DFT results

| crystal | symmetry | system | functional | remark | result | experimental value |
|---|---|---|---|---|---|---|
| GeMgO3(001) surface | C2/m | t_film = 5.9 Å | PBE | - | computed E_g^dir 2.481 eV | bulk GeMgO3 (Pbca): optical gap = 5.68 eV (polycrystal, 295 K, diffuse reflectance) |
| BRbSe3 | P2_1/c | - | PBEsol | - | lattice constant a 7.216 angstrom; lattice parameter b 12.27 angstrom; lattice constant c 6.160 angstrom; D_calc 4.205 g/cc; average nearest-neighbour interatomic distance 2.335 angstrom; conventional unit cell angle β 105.2 ° | a = 7.279, b = 12.385, c = 6.169 Å (X-ray diffraction, on the paper's own axes) |
| BiSbSeTe2 | R3m | sheet, 2 layers | HSE06@PBE | doubtful | ionization potential (IP) 5.08 eV | - |
| PtAgCu2 | Pmm2 | (110) surface, 6.6 Å film | PBEsol | doubtful | workfunction 4.99 eV | - |